At the r²SCAN+rVV10 level, cubic Ag$_7$Sn (space group Fm$\bar{3}$m) shows a crystallographic density D$_x$ of 10.30 g cm⁻³, an energy above the convex hull of competing phases of 2 meV per atom, an E$_{coh}$ of 3.20 eV per atom and a DOS at the Fermi level of 0.20 per eV per atom.
According to r²SCAN, B33 ZrPd has a cell volume per atom of 19.0 Å³ per atom.
According to r²SCAN, monoclinic TiTa (space group P2$_1$/m) has a bulk elastic modulus of 147 GPa.
According to r²SCAN, trirutile Al$_2$TeO$_6$ has a highest principal lattice thermal conductivity (LTC) at 300 K from an r2SCAN phonon BTE calculation of 35.65 W/mK.
According to r²SCAN+U, monoclinic V$_3$O$_7$(OH) (space group P2$_1$/m) has a magnetization M of 0.00 μB per atom.
Experiment gives Tm2O2S (P-3m1) a density of 8.59 g/cm³ (X-ray). According to HSE06, trigonal thulium oxysulfide (space group P$\bar{3}$m1) has a crystallographic density D$_x$ of 8.61 g cm⁻³ and an energy above the convex hull of competing phases of -96 meV per atom.
At the r²SCAN, for the best-conducting or the mean polarisation level, rhombohedral Y$_2$SbSe (space group R$\bar{3}$m) (remark: above a zero of ε1 at 1.39 eV that is too damped to count) shows a first plasmon energy E$_p$ (best-conducting or mean polarisation) of 15.33 eV.
At the r²SCAN, from the optical spectrum level, monoclinic La$_2$RhAu (space group P2$_1$/m) shows a free-carrier plasma energy of 3.84 eV.
At the r²SCAN level, orthorhombic ZrRuCu (space group Cmcm) shows a bulk elastic modulus of 170 GPa.
According to r²SCAN+U, monoclinic Dy$_2$NiPtO$_6$ (space group P2$_1$/c) has a cell volume per atom of 11.4 Å³ per atom.
At the r²SCAN+U level, monoclinic MgNiGe$_2$O$_6$ (space group C2/c) shows a cell volume per atom of 10.8 Å³ per atom.
According to perturbation theory (r²SCAN), orthorhombic Y$_3$AlO$_6$ (space group Cmc2$_1$) has an ion-clamped dielectric constant passed to AMSET of 3.7.
According to r²SCAN, trigonal Sc$_2$O$_2$Se (space group P$\bar{3}$m1) has a shear modulus of 77 GPa and a Young's modulus of 194 GPa.
At the HSE06 level, tetragonal Ag$_3$SbO$_4$ (space group P4$_1$22) shows a high-frequency dielectric constant of 4.89, a frequency of the softest optical mode at the Brillouin-zone center of -12 cm⁻¹ and a highest zone-centre phonon wavenumber with the longitudinal-optical (LO) correction of 654 cm⁻¹.
According to r²SCAN+rVV10, harmonic, Sr2Pt2Cd (space group Immm) has an ω$_{min}$ at cell-doubling q-points (r2SCAN, negative if imaginary) of 25 cm⁻¹, a highest zone-centre mode frequency from r²SCAN, neglecting LO–TO splitting of 157 cm⁻¹, a min ω$_{opt}$(Γ) (r2SCAN, < 0 if imaginary) of 78 cm⁻¹, a first moment of the normalized r2SCAN phonon density of states of 100 cm⁻¹, a phonon zero-point energy computed with the r2SCAN functional of 18.5 meV per atom and a first phonon bandgap edge ratio f$_{upper}$/f$_{lower}$ from vdW-corrected r2SCAN (1 when no gap exists) of 1.
According to r²SCAN+rVV10, monoclinic PTeSe$_3$ (space group P2$_1$/m) has a magnetization M of 0.00 μB per atom.
At the r²SCAN level, tetragonal CaIr$_2$Ga$_2$ (space group P4/nmm) shows a magnetization M of 0.00 μB per atom.
According to r²SCAN with the coupling to phonons, Ho2Zn (space group I4/mmm) has a γ (r2SCAN, with SOC correction if any) of 16.77 mJ/(mol K²).
In experiments on Ga2O3 (R-3c), the Young's modulus is 283.4 GPa (film, (0001) face, nanoindentation). In experiments on Ga2O3 (β, C2/m), the shear modulus is 88 GPa (Voigt average from measured single-crystal stiffnesses). According to r²SCAN+U, alpha-gallia has a shear modulus of 104 GPa and a Young's modulus of 271 GPa.
According to r²SCAN+U, monoclinic CaCuGe$_2$O$_6$ (space group C2/c) has a formation energy per atom of -2.03 eV per atom.
According to r²SCAN, orthorhombic Gd$_2$HfO$_5$ (space group Cmcm) has a bulk elastic modulus of 148 GPa.
At the HSEsol, of the electrons alone, at long wavelengths level, orthorhombic ZnGeAsP (space group I2$_1$2$_1$2$_1$) shows a birefringence of 0.045 and a RI of 3.277.
At the Boltzmann equation in r²SCAN+U+rVV10, with Br's mass set to 35.5 level, monoclinic Sr$_2$VBr$_6$ (space group C2/m) (temperature: 300, mass of: Br, mass: 35.5) (remark: without scattering by spins) shows a Tr(κ$_{ph}$)/3 at T = 300 K from the phonon Boltzmann equation at the r2SCAN+U level, with one atomic species assigned a different mass of 2.35 W/mK, a phonon thermal conductivity κ$_{ph}$ in the best heat-conducting direction at 300 K with the mass of one atomic species altered (Boltzmann transport, r2SCAN with a Hubbard U correction) of 3.33 W/mK, a lowest directional κ$_L$ at 300 K (r2SCAN+U, phonon BTE, one element's mass altered) of 1.29 W/mK, an average isotopically pure lattice thermal conductivity at 300 K (BTE, r2SCAN+U, atomic mass of one element modified) of 2.35 W/mK, an a-axis lattice thermal conductivity at 300 K (BTE, r2SCAN+U, atomic mass of one element modified) of 1.94 W/mK and a b-axis lattice thermal conductivity κ$_l$ at T = 300 K from Boltzmann transport theory in r2SCAN+U, with one element assigned a different mass of 3.33 W/mK.
According to r²SCAN, a (110) slab of monoclinic Cs$_3$BAs$_2$ (space group C2/c) has a surface energy σ of 0.19 J/m2.
At the r²SCAN level, stannite CuZn$_2$GaS$_4$ shows a calculated bandgap of 1.75 eV.
At the HSE06 level, trigonal CaZn$_4$Se$_5$ (space group P3m1) shows a calculated smallest valence-to-conduction band separation at the same k-point of 0.72 eV, a calculated electronic band gap E$_g$ with SOC included of 0.59 eV, a crystallographic density D$_x$ of 4.78 g cm⁻³ and an energy above the convex hull of competing phases of 83 meV per atom.
At the r²SCAN level, the (0001) surface of Ba5Nb4O15 (space group P-3m1) shows an ionization potential of 5.09 eV.
At the r²SCAN level, a (100) slab of rock-salt strontium polonide shows a surface energy σ of 0.31 J/m2.
According to Boltzmann equation in the hybrid HSE06, monoclinic Be$_2$Si$_2$As$_3$P (space group C2) has an off-diagonal share of the lattice thermal conductivity at 300 K in an HSE06 BTE calculation of 0.04 %, a ratio of maximum to minimum directional lattice thermal conductivity at 300 K from the Boltzmann transport equation with HSE06 of 1.05, a lattice contribution to the thermal conductivity at 300 K, minimized over direction (Boltzmann equation, HSE06 hybrid functional) of 97.68 W/mK, an average fractional linewidth Γ/ω at T = 300 K from the HSE06 phonon BTE of 0.25 % and a κ$_l$,avg (HSE06, T = 300 K) of 99.8 W/mK.
At the PBEsol level, trigonal Ni$_2$Zn$_2$Ge (space group P$\bar{3}$m1) shows a shear modulus of 61 GPa and a Young's modulus of 160 GPa.
At the r²SCAN level, Fe5B2 (space group Cmmm) shows a crystallographic density D$_x$ of 7.36 g cm⁻³, an energy above the convex hull of competing phases of 22 meV per atom, an E$_{coh}$ of 5.28 eV per atom and a DOS at the Fermi level of 0.35 per eV per atom.
At the r²SCAN, from the elastic constants level, orthorhombic NaGe$_2$N$_3$ (space group Cmc2$_1$) shows a v$_L$ (polycrystal) of 7.47 km s⁻¹, a v$_t$ (polycrystal) of 4.23 km s⁻¹ and a Debye temperature (T$_D$) derived from the elastic tensor of 606 K.